DFT results

crystal & space group & system & theory & remark & result & expt. \\
\hline
Rb2LaScS4 & P2/m & - & RPA@r²SCAN & - & formation energy -2.09 eV per atom & - \\
Ag$_4$C$_2$S$_5$O & P1 & - & r²SCAN+D4 & - & formation energy -0.12 eV per atom & - \\
CH$_4$ & C2/c & at 2 GPa & HSE06+D3 & - & lowest optical phonon at the zone centre (negative if imaginary) 97.03 cm⁻¹ & - \\
PtTi$_2$ & I4/mmm & - & DFT (r2SCAN) & - & density 10.15 g/cm³; mean distance to the nearest neighbour 2.726 Å; lattice constant a 3.148 Å; lattice constant c 9.607 Å; mean distance from the Pt site to its 8 nearest neighbours 2.726 Å & - \\
AuV & P4/mmm & - & DFT (r2SCAN) & - & volume 15.2 Å³ per atom & - \\
GaInLu & P$\bar{6}$m2 & - & hybrid DFT (HSE06) & - & bulk modulus 68 GPa & - \\
SiGe$_4$C & P3m1 & at 6 GPa & hybrid DFT (HSE06) & - & lowest optical phonon at the zone centre (negative if imaginary) 62.73 cm⁻¹ & - \\
CaSr$_3$S$_4$ & Cmmm & - & DFT (PBEsol) & - & highest zone-centre vibration of the computed cell 258.6 cm⁻¹ & - \\
anti-ThCr2Si2-type BiGd$_2$O$_2$ & - & +2% biaxial strain in the (001) plane & CHGNet 0.3.0 (machine-learned potential) & - & lowest optical phonon at the zone centre (negative if imaginary) 26.09 cm⁻¹ & - \\
ScRhCuAu & Pmmm & on the lattice of ScRhPtAu & hybrid DFT (HSE06) & - & calculated band gap 0.00 eV & - \\
HgB2Si8N8 & P-3m1 & - & r²SCAN+D3(BJ)-ATM & - & density of states within about 0.4 eV of the Fermi level 0.427 states/eV per atom & - \\
W$_3$RuO$_8$ & Immm & - & DFT (r2SCAN) & - & mean distance from W to its 6 nearest neighbours 2.000 Å & - \\
CuAu$_2$FrSe$_2$ & C2/m & +1% uniaxial strain along [010] & DFT (r2SCAN) & - & static dielectric constant 7.5 & - \\
tetragonal SnCaN2 & I-42d & - & hybrid DFT (HSE06) & doubtful: the cell is unstable against strain in DFT & bulk modulus 90 GPa & - \\
GaNi$_4$La & Cmmm & - & PET-OMat-S (machine-learned potential) & - & volume 14.8 Å³ per atom & - \\
AgIn & P6$_3$/mmc & - & MACE-MPA-0 (machine-learned potential) & without LO-TO splitting & highest zone-center phonon frequency 152 cm⁻¹ & - \\
InSbTe3 & Cmc21 & - & r²SCAN+D3(BJ) & without LO-TO splitting & highest zone-center phonon frequency 182 cm⁻¹ & - \\
B3 MgO & - & - & DFT (LDA) & - & volume 11.6 Å³ per atom & MgO (Fm-3m): volume = 9.34 Å³/atom (diffraction) \\
Ga3AlP2As2 & P3m1 & +2.4% uniaxial strain along [1-100] & DFT (r2SCAN) & - & lowest optical phonon at the zone centre (negative if imaginary) 53.30 cm⁻¹ & - \\
IrV$_2$C & R3m & - & SOGGA & doubtful: it includes the strain energy of another functional's geometry & formation energy -0.58 eV per atom & - \\
SnTe3 & P4/mmm & - & hybrid DFT (HSE06) & doubtful & density of states within about 0.2 eV of the Fermi level 0.373 states/eV per atom; mean Fermi velocity 10.41 10⁵ m/s & - \\
AlZnPS & R3m & +2% biaxial strain in the (10-10) plane, other dimensions held & PET-MAD-S 1.6 (machine-learned potential) & - & energy relative to the unstrained cell 9.198 meV/atom; mean in-plane stress, positive in tension 3.479 GPa & - \\
zinc-blende BP & F$\bar{4}$3m & -3.6% uniaxial strain along [001], other dimensions held & BLYP & - & calculated band gap 0.97 eV & unstrained BP (F-43m): band gap = 2.0 eV (298 K) \\
InY$_3$S$_6$ & R3 & - & r²SCAN+D3(BJ) & - & mean electronic relative permittivity 6.083; long-wavelength refractive index (mean over directions) 2.466; birefringence (extraordinary less ordinary index) -0.022 & - \\